{"formula": "vanadium aluminum carbide MAX phase", "sg": "P63/mmc", "xc": "MS2", "average volume per atom [Å³ per atom]": 12}
{"formula": "Ta-Re compound TaRe", "sg": "Pm-3m", "xc": "r²SCAN", "average volume per atom [Å³ per atom]": 16}
{"formula": "InV2O6 (indium vanadium oxide)", "sg": "P-1", "xc": "r²SCAN", "average volume per atom [Å³ per atom]": 11}
{"formula": "C2S7Cl6", "sg": "P-1", "xc": "r2SCAN+rVV10", "average volume per atom [Å³ per atom]": 25, "experiment": "volume = 25.15 Å³/atom (diffraction)"}